First-principles data

1. TiRuO4 (Cmmm): DFT-PBE total magnetic moment per atom 0.22 μB/atom
2. AlGa2As3 (Cmc21): PET-MAD-S 1.6+D3(BJ) (machine-learned potential) min. optical phonon freq. at Γ (imag. as negative) 65.50 1/cm
3. Pt6Ta2Si (P-6): WC calculated Eg 0.00 eV
4. ordered Sn0.5Si0.5HfO4 (Imm2): DFT-PBEsol length of lattice vector a 6.641 Å, unit-cell parameter b 6.542 Å, c 6.170 Å, density ρ 7.828 g/cm3, mean nearest-neighbor separation 1.908 Å, mean interatomic distance between hafnium and its 6 nearest neighbouring atoms 2.066 Å
5. Al2B3N2P3 (Cm): DFT-PBEsol volume per atom 12.0 Å3/atom
6. BiSb3Te6 (Cm), free-standing 2D crystal, 1-layer-thick film: revPBE+D3(BJ) VBM depth below vacuum 4.98 eV
7. NaLaO2 (R-3m), lithium replacing sodium, site fraction 1/7: DFT-PBEsol calculated largest energy gap near the Fermi level 3.942 eV, calculated occupied-unoccupied gap 3.942 eV
8. RuNiSi2(1 0 0) slab (P21), 13.7 Å thick film: PET-OMat-S (machine-learned potential) γ_surf 2.28 J m-2
9. ordered W0.5Mo0.5S0.5Se1.5 (Cm), free-standing 2D crystal, 2-layer-thick film: PBE+D3(BJ) (remark: doubtful) me* 0.59 m₀
10. Nb2VN3(1 0 0) slab (Pmn21), 4.4 Å thick film: PET-MAD-S 1.6 (machine-learned potential) γ_surf 3.20 J m-2
11. Co2NiSi6 (P-3m1), (10-10) surface, 9.8 Å film: DFT (LDA) (remark: doubtful: it includes the strain energy of another functional's geometry) γ_surf 2.34 J m-2
12. D03 Fe3Co (Fm-3m): DFT-PBE volume per atom 11.5 Å3/atom
13. Al3Ga3As4Sb2(0 1 0) slab (Cm), 12.5 Å thick film: DFT-r2SCAN calculated minimum vertical band gap 1.149 eV
14. WN (P63mc): DFT (LDA) average DOS within approximately ±0.4 eV of the Fermi level 0.682 states/eV per atom
15. ordered Si0.5Ge0.5 (P3m1): DFT-PBE calculated minimum vertical band gap 0.691 eV
16. Ir3RhAs4I4, free-standing 2D crystal: DFT-PBEsol (remark: doubtful) electron work function 4.61 eV
17. MgGeO3 ilmenite(0001) slab, 13.8 Å thick film: HSEsol calculated Eg 5.52 eV; vs experiment: bulk MgGeO3 (Pbca): optical gap 5.68 eV (polycrystal, 295 K, diffuse reflectance)
18. PdPtTe2 (Pmmm): DFT-PBE average DOS within approximately ±0.4 eV of the Fermi level 0.222 states/eV per atom
19. Hf5ZrNi3Pt3Ge6 (Pmm2): DFT-r2SCAN hole effective mass (harmonic mean over directions) 0.444 m₀, energy of mixing ΔE_mix (reference states: Zr2NiPtGe2 and Hf2NiPtGe2, both in space group P-4m2) -1.384 meV per atom
20. CoNi(11-20) slab (R-3m), 3.7 Å thick film: MEAM (force field) γ_surf 2.00 J m-2
21. monoclinic As2Se3 (P21/c), free-standing 2D crystal, 3-layer-thick film: PBE+D3 calculated minimum vertical band gap 1.688 eV; vs experiment: bulk As2Se3 (phase not stated): smallest direct gap 2.2 eV (single crystal, optical absorption and photoconduction)
22. BiSbTe3 (Cm): DFT (LDA) (remark: doubtful: the gap is so narrow that the bands may be crossed or inverted) calculated Eg 0.03 eV
23. CoNiSi4 (P-1): DFT-PBEsol length of lattice vector a 3.769 Å, unit-cell parameter b 6.531 Å, c 6.535 Å
24. NbVO5 (P1), Ta substituting for Nb, 1 in 4: DFT-PBE length of lattice vector a 3.735 Å, unit-cell parameter b 4.061 Å, c 6.477 Å, average distance from the impurity site to the 4 nearest atoms 1.923 Å, change in cell volume per atom -0.465 %
25. LiAgCl2 (P4/mmm), (110) surface, 13.3 Å film: RPBE VBM depth below vacuum 4.69 eV
26. ordered Zr0.5Ti0.5H (Pmmm), neutral vacant titanium site, periodic cell with 32 atoms: r2SCAN+D3(BJ) average DOS within approximately ±0.4 eV of the Fermi level 0.542 states/eV per atom
27. MgS (P3m1), neutral vacant magnesium site (site 6 of 8), supercell of 64 atoms, under magnesium-rich conditions: SevenNet-0 (machine-learned potential) formation enthalpy 5.22 eV
28. CaMg4Y (F-43m): DFT-PBEsol length of lattice vector a 8.575 Å
29. α-SnO (P4/nmm): SevenNet-l3i5 (machine-learned potential) (remark: doubtful: it includes the strain energy of another functional's geometry) formation energy -1.28 eV/atom; vs experiment: formation enthalpy -68.4 kcal/mol (single crystal, 298 K)
30. CdHgSSe (R3m), Bi substituting for Cd, 1 in 7: PET-OMat-S+D3(BJ) (machine-learned potential) substitution energy 1.17 eV
31. Lu2IrAgBi2 (R3m), ruthenium replacing iridium, site fraction 1/4: SCAN average DOS within approximately ±0.4 eV of the Fermi level 0.195 states/eV per atom
32. GeSi2 (Imma): HSE06@PBE calculated minimum vertical band gap 1.536 eV